Pb4S2SeTe [#166] | DD-RSH-CAM | computed max. energy gap near E_F: 0.694 eV | computed E_gap (HOMO-LUMO): 0.694 eV
NbGa5Se9 [P1], middle pair | DFT-HSE06 | computed max. energy gap near E_F: 1.370 eV | computed E_gap (HOMO-LUMO): 1.370 eV | M_tot per cell: 4 μ_B | highest spin moment of any atom: 1.287 μ_B | E_int of the pair (< 0 for attraction): -0.022 eV
stannite Cu2CdSiTe4 [#121], Zn dopant on a Cu site (Zn_Cu), 1 out of 8 | DFT-r2SCAN | computed max. energy gap near E_F: 0.612 eV | computed E_gap (HOMO-LUMO): 0.000 eV
Zr2TiPdTe8, free-standing 2D crystal | DFT-HSE06 | computed max. energy gap near E_F: 0.214 eV | computed E_gap (HOMO-LUMO): 0.214 eV
HgZnSe2 [#122], Cu dopant on a Hg site (Cu_Hg), 1 out of 10 | DFT-HSE06 | computed max. energy gap near E_F: 0.925 eV | computed E_gap (HOMO-LUMO): 0.000 eV
dirubidium manganese tetrachloride [#139] | DFT-HSE06 | computed max. energy gap near E_F: 5.258 eV | computed E_gap (HOMO-LUMO): 5.258 eV | highest spin moment of any atom: 4.591 μ_B; vs experiment: ordered moment = 4.4 μB (tetragonal, for Mn, 4.2 K)
BeAg2SnS4 [#121], Ga dopant on a Sn site (Ga_Sn), 1 out of 4 | TASK | computed max. energy gap near E_F: 1.299 eV | computed E_gap (HOMO-LUMO): 0.000 eV
eulytite (bismuth orthosilicate), Ir dopant on a Si site (Ir_Si), 1 out of 6 | revM11 (remark: doubtful) | computed max. energy gap near E_F: 7.936 eV; vs experiment: undoped Bi4Si3O12 (I-43d): optical gap = 4.35 eV (single crystal, transmission cut-off wavelength)